Simulation summary

Task: estimate the LDA result for B2 InRh.
Answer: D(E) averaged from about 0.4 eV below to about 0.4 eV above EF 0.502 states/eV per atom

Q: What does MACE-MPA-0 (machine-learned potential) give for AlNSc3 (space group P63/mmc, #194)?
A: The formation energy per atom is -0.99 eV/atom.

Task: estimate the r²SCAN result for ScSe (scandium monoselenide) (space group P63mc, #186) (remark: doubtful: two programs disagree under PBEsol).
Answer: ρλ figure of merit for c-axis transport 8.532 10⁻¹⁶ Ω m²

Q: What does GGA-PBEsol give for Br3CsRb2 (space group P-3m1, #164) (remark: without LO-TO splitting)?
A: The highest Γ-point phonon frequency is 106 cm-1.

Task: estimate the SevenNet-0 (machine-learned potential) result for Mg3CdO4 (space group Cmmm) (remark: without LO-TO splitting).
Answer: highest Γ-point phonon frequency 554 cm-1

Task: estimate the GGA-PBEsol result for CNP2Ti4 (space group P-3m1, #164).
Answer: electrical resistivity at 300 K 29.3 μΩ·cm

Task: estimate the r²SCAN result for V4CoAg (space group P4/mmm) (on the lattice of Ti4CoAg).
Answer: net magnetic moment μ 0.78 μB per atom

Task: estimate the r²SCAN result for CInLaN2O2 (space group P3m1, #156) (remark: without LO-TO splitting).
Answer: highest Γ-point phonon frequency 2102 cm-1

Task: estimate the GGA-PBEsol result for Cr3V (space group Immm, #71).
Answer: formation energy per atom -0.07 eV/atom

Task: estimate the r²SCAN result for B2Co2Nb (space group I4/mmm, #139).
Answer: calculated bandgap energy 0.00 eV

Task: estimate the r²SCAN result for C6GeSi5 (space group C222, #21).
Answer: formation energy per atom -0.25 eV/atom

Q: What does r²SCAN give for AlO6ScZn3 (space group R3m, #160)?
A: The minimum optical phonon frequency ω_min at the Γ point (imaginary modes negative) is 62.21 cm-1, the κl,avg (300 K) is 21.22 W/(m K), the κph(300 K) perpendicular to the c axis is 27.11 W/(m K) and the κl,avg (300 K, no isotope scattering) is 22.27 W/(m K).

Q: What does PET-OMat-S (machine-learned potential) give for CaPPd (space group P63/mmc, #194) (remark: without LO-TO splitting)?
A: The highest Γ-point phonon frequency is 319 cm-1.

Task: estimate the r²SCAN result for L12 Pd3Ti (+2% equibiaxial strain in (001), other strain components zero).
Answer: D(E) averaged from about 0.2 eV below to about 0.2 eV above EF 0.569 states/eV per atom, average vF 2.132 10⁵ m/s, E_strain 15.12 meV per atom and mean in-plane stress σ∥ (positive = tensile) 7.787 GPa

Task: estimate the MACE-MPA-0 (machine-learned potential) result for BiLu3O3 (space group C2/m, #12) (remark: doubtful: it relaxed to a cell whose proportions differ from the given one's by over 8%).
Answer: ΘD (elastic) 238.7 K

Task: estimate the HSE12s result for BGa2N2P (space group Imm2, #44).
Answer: calculated minimum direct energy gap 2.456 eV

Task: estimate the MACE-MPA-0 (machine-learned potential) result for KInO2 (space group P63/mmc) (+2% biaxial strain in the (11-20) plane) (remark: without LO-TO splitting).
Answer: highest Γ-point phonon frequency 475 cm-1

Task: estimate the r²SCAN result for LiZrSe2 (space group P-3m1) (+1.5% uniaxial strain along [0001], other dimensions held).
Answer: minimum optical phonon frequency ω_min at the Γ point (imaginary modes negative) 141.1 cm-1

Task: estimate the GGA-PBEsol result for F2LuO6ScSe2 (space group Pm, #6).
Answer: electron band mass 2.11 mₑ

Q: What does GGA-PBEsol give for Ba3SSe3Sr (space group Pmmm, #47)?
A: The B0 is 43 GPa.

Task: estimate the r²SCAN result for In7NSb6 (space group R3m, #160).
Answer: D(E) averaged from about 0.4 eV below to about 0.4 eV above EF 0.126 states/eV per atom

Task: estimate the GGA-PBEsol result for In2SeS (space group Pmn21) (remark: doubtful: it relaxed to a cell whose proportions differ from the given one's by over 8%).
Answer: electron band mass 0.20 mₑ

Task: estimate the r²SCAN result for GaSiZr4 (space group I422, #97).
Answer: ρλ figure of merit for c-axis transport 10.34 10⁻¹⁶ Ω m²

Task: estimate the r2SCAN+SOC result for ScCo2Sn (space group Fm-3m).
Answer: D(E) averaged from about 0.2 eV below to about 0.2 eV above EF 0.374 states/eV per atom, largest local magnetic moment (spin contribution) 0.855 μB and maximum absolute site-resolved orbital moment m_orb 0.025 μB
In experiments on ScCo2Sn (Fm-3m), the ordered moment is 0.55 μB (for Co, magnetization at 5 K).

Q: What does GGA-PBEsol give for AgF4Y (space group P4/mmm, #123)?
A: The V/N is 14.0 Å³/atom.

Q: What does PET-OMat-S (machine-learned potential) give for ordered Sn1.5Ge1.5Pb2 (space group R3m, #160)?
A: The minimum optical phonon frequency ω_min at the Γ point (imaginary modes negative) is 12.69 cm-1.

Q: What does PET-OMat-S (machine-learned potential) give for As2BiY3 (space group P-3m1, #164) (+1.6% equibiaxial strain in (0001)) (remark: without LO-TO splitting)?
A: The highest Γ-point phonon frequency is 181 cm-1.

Q: What does r2SCAN+D3(BJ) give for S7SeSn2Ta2 (space group P3m1, #156) (uniaxial strain ε = +0.75% along [11-20]) (remark: without LO-TO splitting)?
A: The highest Γ-point phonon frequency is 385 cm-1.

Task: estimate the GGA-PBEsol result for LaO10Pd4Y3 (space group Pm, #6) (-1.2% equibiaxial strain in (001)).
Answer: E_strain 2.875 meV per atom and mean in-plane stress σ∥ (positive = tensile) -3.089 GPa

Task: estimate the HSE result for orthorhombic O4SnW (+1.5% equibiaxial strain in (001)).
Answer: V/N 14.1 Å³/atom
In experiments on unstrained O4SnW (Pnna), the volume is 13.65 Å³/atom (diffraction).

Task: estimate the HSE result for AgCaSe4SrY (space group P2/m, #10) (-1.6% equibiaxial strain in (001)).
Answer: calculated bandgap energy 1.70 eV

Q: What does r²SCAN give for Cl6CsPbTl (space group P312, #149) (-1% equibiaxial strain in (11-20))?
A: The out-of-plane strain normal to (11-20) is 1.257 %.